Simulation summary

kochkarite (PbBi4Te7), under biaxial strain of +1.5% in the (0001) plane by PBE+D3(BJ) => V/N 34 Å³ per atom
Sc4TiN4P (space group Cm), -3% biaxial strain in the (100) plane by DFT-PBEsol => V/N 12 Å³ per atom
Ge3Sn (space group P-4m2, #115), -1.2% strain applied along the [110] axis by DFT (LDA) => V/N 24 Å³ per atom
MgMn2O4 (space group I41/a, #88) by SevenNet-0 (machine-learned potential) (remark: not the ground state) => V/N 11 Å³ per atom; vs experiment: MgMn2O4 (I41/amd): volume 10.88 Å³/atom (diffraction)
HfGe2TiO8 (space group Pmm2, #25), +3% strain applied along the [010] axis by PET-OMat-S+D3(BJ) (machine-learned potential) => V/N 11 Å³ per atom
double perovskite Ba2ScNbO6 by DFT-PBE => V/N 14 Å³ per atom
GeSi3C3Sn (space group P3m1, #156) by DFT-PBE => V/N 14 Å³ per atom
Cs2AgInCl6 double perovskite (space group Fm-3m), at 1 GPa by PET-OMat-S+D3(BJ) (machine-learned potential) => V/N 28 Å³ per atom; vs experiment: Cs2AgInCl6 (Fm-3m) at ambient pressure: volume 28.68 Å³/atom (213 K, diffraction)
Ga4Se3S (space group P3m1, #156) by DFT (LDA) => V/N 23 Å³ per atom
ZrAlFe4 (space group Pmma, #51), ferromagnetic (110) planes stacked antiferromagnetically by DFT-PBEsol => V/N 12 Å³ per atom
Bi2RuFeO6 (space group P4/mmm, #123), 8 GPa by PET-OMat-S (machine-learned potential) => V/N 12 Å³ per atom
CuInGeS4 (space group I-4, #82), under biaxial strain of +2.4% in the (001) plane by DFT (LDA) => V/N 21 Å³ per atom
Cd2SeS (space group P-4m2, #115) by SevenNet-0 (machine-learned potential) => V/N 28 Å³ per atom
zinc-blende GaN, 3 GPa by LAK => V/N 12 Å³ per atom; vs experiment: GaN (P63mc) at ambient pressure: volume 11.52 Å³/atom (diffraction)
hexagonal WC (space group P-6m2) by DFT-PBE => V/N 11 Å³ per atom; vs experiment: volume 10.38 Å³/atom (diffraction)
TiTaSiGe (space group Pmmm, #47), under biaxial strain of +2% in the (001) plane by DFT-PBE => V/N 16 Å³ per atom
TiSiC2 (space group P3m1, #156) by DFT-PBEsol => V/N 12 Å³ per atom
Pb3GeSn2 (space group P3m1, #156) by PET-OMat-S (machine-learned potential) => V/N 38 Å³ per atom
In3P2Sb (space group Imm2, #44) by DFT-PBE => V/N 29 Å³ per atom
YSc2N3 (space group P2/m, #10) by DFT-PBE => V/N 13 Å³ per atom
WTaSTe3 (space group P3m1, #156), 4 GPa by rev-vdW-DF2 => V/N 22 Å³ per atom
cubic CaSnO3 by DFT-PBEsol => V/N 13 Å³ per atom; vs experiment: volume 10.97 Å³/atom (diffraction)
O3-NaCoO2 (space group R-3m, #166), +3% strain applied along the [1-100] axis by WC => V/N 10 Å³ per atom
YInAl2N4 (space group P2/m, #10) by DFT-PBEsol => V/N 11 Å³ per atom
Co2SSe (space group P4mm) by DFT (LDA) => V/N 16 Å³ per atom
Hf2CN (space group P-3m1, #164) by DFT (r2SCAN) => V/N 12 Å³ per atom
GeSi4C (space group P3m1, #156) by GFN1-xTB (tight binding) => V/N 19 Å³ per atom
MgCdTi2O6 (space group R3, #146), -1.2% strain applied along the [1-100] axis by DFT-PBE => V/N 11 Å³ per atom
Mo2S3Te (space group Imm2), +2.25% biaxial strain in the (010) plane by PBE+D3(BJ) => V/N 20 Å³ per atom
cubic ZrO2 (space group Fm-3m, #225), 9 GPa by PET-OMat-S (machine-learned potential) => V/N 11 Å³ per atom; vs experiment: ZrO2 (Fm-3m) at ambient pressure: volume 10.99 Å³/atom (diffraction)
W2MoHfSi5 (space group Cm, #8) by DFT (r2SCAN) => V/N 15 Å³ per atom
InAl3PAs3 (space group R3m) by MACE-MPA-0 (machine-learned potential) => V/N 24 Å³ per atom